Computed values

* MnGa6 (space group P21/m): r2SCAN d_NN(Mn–Ga) 2.45 Å, Ga–Ga nearest-neighbor distance 2.58 Å
* X1-thulium oxyorthosilicate: r2SCAN volume per atom 12.1 A^3/atom; vs experiment: volume 12.20 Å³/atom (diffraction)
* LaMg3Zn (space group P21/m, monoclinic): r2SCAN d_NN(Mg–Zn) 2.74 Å, d_NN(La–Zn) 3.17 Å
* KPuF4 (space group P4/mmm, tetragonal): r²SCAN shifted to the HSE06 gap photon energy at which the direct absorption coefficient reaches 1 μm⁻¹ 5.93 eV, theoretical excess of the optical onset over the energy gap 2.30 eV, photon energy at which the direct absorption coefficient reaches 10 μm⁻¹ 6.64 eV, absorption coefficient at 589 nm from direct transitions 0.00 per μm, limiting efficiency of a 0.5-micrometre-thick solar cell based on the direct absorption spectrum 0.1 %